Computed values

* tetragonal TiAg₂CdS₄ (I4̄, no. 82): HSE06 hybrid DFT volume per atom 24 Å³ per atom
* rhombohedral BAl₃PSb₃ (R3m, no. 160): r2SCAN meta-GGA volume per atom 25 Å³ per atom
* rhombohedral SnSc₂Se (R3̄m, no. 166): AM05 volume per atom 22 Å³ per atom
* orthorhombic MgCa₂AsSb (Cmc2₁, no. 36): DFT (PBEsol) volume per atom 27 Å³ per atom
* cubic InZn₂Sr (F4̄3m, no. 216): vdW-DF3-opt2 volume per atom 23 Å³ per atom
* rhombohedral Sr₃BaO₃ (R3m, no. 160): MACE-MPA-0+D3(BJ) (machine-learned potential) volume per atom 28 Å³ per atom
* orthorhombic SnGeC₂ (Cmmm, no. 65): DFT (PBEsol) volume per atom 15 Å³ per atom
* cubic Pb₅Sn₃Rh₄ (P4̄3m, no. 215), -1.2% uniaxial strain along [110]: SevenNet-l3i5 (machine-learned potential) volume per atom 24 Å³ per atom
* Pt2SSe (P-4m2): r2SCAN meta-GGA volume per atom 20 Å³ per atom
* monoclinic CaSrBaS₃ (C2/m, no. 12): mBEEF volume per atom 28 Å³ per atom
* trigonal ZrSSe (P3m1, no. 156), +1% biaxial strain in the (0001) plane: vdW-DF volume per atom 27 Å³ per atom
* Mg3V2O8 (Cmce), +1% biaxial strain in the (100) plane: r2SCAN+rVV10 volume per atom 11 Å³ per atom
* chalcopyrite MgSiAs₂ (I4̄2d, no. 122): DFT (PBEsol) volume per atom 23 Å³ per atom
* fluorite-type In₂Pt, +1.2% biaxial strain in the (111) plane: r2SCAN-L volume per atom 23 Å³ per atom; vs lab value: unstrained In2Pt (Fm-3m): volume 21.37 Å³/atom (diffraction)
* rhombohedral TlAg₂PBr₆ (R3̄, no. 148): r2SCAN meta-GGA volume per atom 32 Å³ per atom
* tetragonal GaAuSe₂ (I4̄2d, no. 122): r2SCAN+D3(BJ) volume per atom 24 Å³ per atom
* alpha-WO₃ (P4/ncc, no. 130), +1% biaxial strain in the (001) plane: MACE-MPA-0 (machine-learned potential) (remark: doubtful) volume per atom 15 Å³ per atom; vs lab value: unstrained WO3 (P4/ncc): volume 13.74 Å³/atom (diffraction)
* Ag3CuIn2 (Pm): vdW-DF3-opt1 volume per atom 18 Å³ per atom
* tetragonal Ba₂OTe (P4/nmm, no. 129): DFT (PBEsol) volume per atom 31 Å³ per atom; vs lab value: volume 31.49 Å³/atom (200 K, diffraction)
* orthorhombic HfY₃N₄ (Cmmm, no. 65): PET-OMat-S (machine-learned potential) volume per atom 14 Å³ per atom
* Pd3Se2 (R32): DFT (PBEsol) volume per atom 18 Å³ per atom
* tetragonal BiAsO₄ (I4₁/a, no. 88): r2SCAN meta-GGA volume per atom 13 Å³ per atom; vs lab value: volume 12.58 Å³/atom (diffraction)
* rhombohedral NbKO₃, -0.5% biaxial strain in the (10-10) plane: DFT (PBEsol) volume per atom 13 Å³ per atom; vs lab value: unstrained NbKO3 (P4mm): volume 12.98 Å³/atom (diffraction)
* Hf3TiCN2 (I4mm): r2SCAN meta-GGA volume per atom 13 Å³ per atom
* orthorhombic Nb₂AsP (Pmc2₁, no. 26): DFT (PBEsol) volume per atom 17 Å³ per atom
* Cs2Pb2I4ClBr (Amm2): r2SCAN+SOC volume per atom 45 Å³ per atom
* YBiCu2O4 (P-6m2), 2 + 2 superlattice: HSE06 hybrid DFT volume per atom 16 Å³ per atom
* tetragonal AgSr₂Ba₂ (P4/mmm, no. 123): AM05 volume per atom 48 Å³ per atom
* Mg3Zn2S3Se2 (Cm): BLYP volume per atom 25 Å³ per atom
* NiSnF6 (R-3): HSEsol volume per atom 13 Å³ per atom; vs lab value: volume 13.18 Å³/atom (diffraction)
* tetragonal AlLu₂CaO (P4/mmm, no. 123): r2SCAN meta-GGA volume per atom 20 Å³ per atom
* tetragonal Cu₂SrO₂ (I4₁/amd, no. 141): DFT (PBEsol) volume per atom 14 Å³ per atom